Compound; Space group; Case; Theory; Volume [Å³ per atom]; measured
Hf2ZrCN; R3m, rhombohedral; under biaxial strain of -0.5% in the (0001) plane; r2SCAN; 15; -
Ge3S2Se; P-3m1; -; PBEsol; 20; -
Na2MgGeO4; C2/m; -; PET-OMAD-S (machine-learned potential); 10; -
Ta5Nb; P2/m, monoclinic; under biaxial strain of +0.5% in the (001) plane; SevenNet-0 (machine-learned potential); 18; -
YNbSe2Te2; P-6m2, hexagonal; -; PBE+D3(BJ); 26; -
ScCdInO4; R3m, rhombohedral; -; LDA; 13; -
ordered Hf0.25Ti0.75Si; Pmmm, orthorhombic; -; PBEsol; 15; -
MnRu3B2C2; P-6m2; -; LDA; 9; -
ordered Ge1.5Si1.5N4; C2, monoclinic; under biaxial strain of -1% in the (010) plane; PBE; 11; -
Co3InSnS2; R-3m; -; PBE; 16; -
ordered Sc0.75In0.25N; Cmmm, orthorhombic; -; PBE; 12; -
In4TeSeS2; P3m1, trigonal; under biaxial strain of +1.5% in the (0001) plane; PBE+D3(BJ); 30; -
alpha-tungsten; -; under biaxial strain of +1.5% in the (110) plane; PW91; 17; unstrained W (Im-3m): volume = 15.85 Å³/atom (298 K, diffraction)
niccolite (nickel arsenide); -; under biaxial strain of -1% in the (0001) plane; PBEsol; 14; unstrained NiAs (P63/mmc): volume = 14.07 Å³/atom (diffraction)
Sr2Pb2ZrSnTi2O12; I4mm; -; CHGNet 0.3.0 (machine-learned potential); 14; -
ordered ZnS0.5Se0.5; P3m1, trigonal; -; r2SCAN; 21; -
ordered MoS1.5Se0.5; P21/m, monoclinic; +0.5% [010] uniaxial strain; PBE+D3(BJ); 18; -
Ag3In3Bi2; Pm, monoclinic; P = 6 GPa; r2SCAN; 22; -
GeSi2N4; Cc, monoclinic; under biaxial strain of -0.75% in the (001) plane; PET-OMat-S (machine-learned potential); 10; -
Al4As3Sb; Cm; +1% biaxial strain in the (010) plane; GFN1-xTB (tight binding); 23; -
Fe3Co2Pt; P-3m1; -; SevenNet-0 (machine-learned potential); 12; -
NaScW2O8; I-4, tetragonal; -; r2SCAN; 12; -
Mg2TbCo9; P63/mmc, hexagonal; -; PBE; 14; -
HfTiSn2O8; P3m1, trigonal; +0.5% [0001] uniaxial strain; PBE; 29; -
Hg3In2S6; P3m1, trigonal; +3% [11-20] uniaxial strain; vdW-DF2; 29; -
CoGe2 (cobalt digermanide); Cmce, orthorhombic; P = 2 GPa; LDA; 13; -
Pd2AgBi; Fm-3m, cubic; -; PBE; 19; -
Tl8C4Te2SeS; R3m, rhombohedral; -; PBEsol; 25; -
ScCu2AlO4; P-3m1, trigonal; -; MACE-MPA-0 (machine-learned potential); 12; -
CuPt-ordered GaInAs2; R3m; -; r2SCAN; 26; -
ordered CdS0.5Se0.5; P4/mmm, tetragonal; -; PBEsol+SOC; 21; -
Y3Sc2GaN6; Cm, monoclinic; -; PET-MAD-S 1.6 (machine-learned potential); 13; -